Simulation summary

Crystal; Symmetry; Case; Functional; Remark; Result; lab value
ScGa3O6; R3; -; GGA-PBEsol; -; "mass per unit volume 5.701 g/cm³; average nearest-neighbor distance 1.946 Å; unit cell dimension a 5.084 Å; lattice parameter c 13.67 Å; mean Ga-site bond distance (CN = 6) 2.015 Å"; -
hcp silver; -; ε_biax = -1.5% in the (0001) plane; GGA-PBEsol; -; "unit cell dimension a 2.828 Å; lattice parameter c 4.738 Å; mass per unit volume 10.92 g/cm³; average nearest-neighbor distance 2.828 Å; d_min(Ag–first shell) 2.828 Å; longest Ag bond length in the first coordination shell 2.877 Å"; "unstrained Ag (P63/mmc): a = 2.93, c = 4.79 Å (diffraction); unstrained Ag (cubic close-packed, Fm-3m): density 10.5 g/cm³"
Cs1 O6 S2; R3̄m, no. 166; -; GGA-PBE; -; atomic volume 11.5 Å³/atom; -
La2GaAlS6; C2/m; -; DFT-LDA; -; hole eff. mass (directional harmonic avg.) 0.488 m₀; -
Al2 Ga2 N3 P1; Pm, no. 6; -; r²SCAN; -; theoretical band gap 0.37 eV; -
Ni4GeSi3; Pm; +3% biaxial strain in the (001) plane; GFN1-xTB (tight binding); doubtful: it relaxed to a cell whose proportions differ from the given one's by over 8%; "strain-induced change in total energy 8.448 meV per atom; average in-plane normal stress (+ tensile, − compressive) 3.264 GPa"; -
Hf3 N6 Ta1 Ti2; C2/m, no. 12; -; r²SCAN; -; atomic volume 10.8 Å³/atom; -
S1 Se1 Sn1; C2, no. 5; C2 ordered phase; MACE-MPA-0 (machine-learned potential); -; atomic volume 31.1 Å³/atom; -